First-principles data

Compound & Symmetry & Case & Method & Remark & Result & experimental value \\
\hline
MnS & R$\bar{3}$m & - & GGA-PBEsol & - & computed max. energy gap near E$_F$ 0.375 eV; computed E$_{gap}$ (HOMO-LUMO) 0.375 eV & - \\
Ba$_4$HfZrSn$_2$O$_{12}$ & I4/mmm & - & GGA-PBE & - & ε$_s$ 30.9 & - \\
TlSe(101) slab & I4/mcm & 10.3-Å-thick slab & LDA & - & ⟨d$_{NN}$⟩ 2.706 Å; film thickness (nucleus to nucleus) 8.853 Å; smallest interatomic separation 2.549 Å & - \\
ScAlN$_2$ & Pmn2$_1$ & - & LDA & doubtful: it relaxed to a cell whose proportions differ from the given one's by over 8% & atomic volume 11.3 Å³ per atom & - \\
ScBiO2S & P-6m2 & neutral Sc-on-Bi antisite, 30-atom cell & HSE & - & computed max. energy gap near E$_F$ 2.618 eV; computed E$_{gap}$ (HOMO-LUMO) 2.618 eV & - \\
NaBeSb & P63/mmc & Ga substituting for Be, under -1.6% of biaxial strain in the (0001) plane, 1 in 8 & AM05 & doubtful & M$_{tot}$ per cell 0.194 μ_B; maximum atom-resolved spin moment 0.026 μ_B & - \\
defect chalcopyrite CdGa$_2$Se$_4$ & - & Hg$_{Ga}$ (site 1 of 2), sublattice concentration 1/10 & LDA & - & computed max. energy gap near E$_F$ 1.116 eV; computed E$_{gap}$ (HOMO-LUMO) 0.000 eV & undoped CdGa2Se4 (I-4): band gap = 2.43 eV \\
TiTaSiGe & Pmmn & - & PET-OMat-S (machine-learned potential) & - & atomic volume 16.0 Å³ per atom & - \\
Ta$_2$PdSe$_6$ & C2/m & free-standing 2D crystal, layer number N = 1 & r²SCAN+D3(BJ) & - & cleavage energy E$_{cl}$ 0.42 J m⁻² & - \\
GaAlSb$_2$ & P3m1 & - & PBE+D3(BJ) & - & atomic volume 29.2 Å³ per atom & - \\
B6P & R-3m & (0001) surface, 7.9 Å film & PET-OMat-S (machine-learned potential) & - & E$_{surf}$ 3.13 J m⁻² & - \\
Nb$_3$CN$_2$ & P$\bar{6}$m2 & neutral V$_{N}$, periodic cell with 24 atoms & r²SCAN+D3(BJ) & - & DOS within ~0.4 eV of E$_F$ 0.329 states/eV per atom & - \\
FeNiB(010) slab & Ima2 & 7.5-Å-thick slab & GGA-PBEsol & - & ⟨d$_{NN}$⟩ 2.030 Å; film thickness (nucleus to nucleus) 6.534 Å; smallest interatomic separation 1.905 Å & - \\
orthorhombic NiSi(001) slab & Pnma & 5.5-Å-thick slab & RPBE & - & E$_{vac}$ − E$_F$ 4.02 eV & NiSi (Pnma): work function = 4.84 eV \\
TiMoS$_4$ & P$\bar{6}$m2 & neutral Mo$_{S}$ (next to 3 Mo), periodic cell with 24 atoms & rev-vdW-DF2 & - & DOS within ~0.4 eV of E$_F$ 0.516 states/eV per atom & - \\
Ta$_2$NbC$_3$(10$\bar{1}$0) slab & P$\bar{3}$m1 & 11.0-Å-thick slab & GGA-PBE & - & ⟨d$_{NN}$⟩ 2.126 Å; film thickness (nucleus to nucleus) 9.746 Å; smallest interatomic separation 2.020 Å & - \\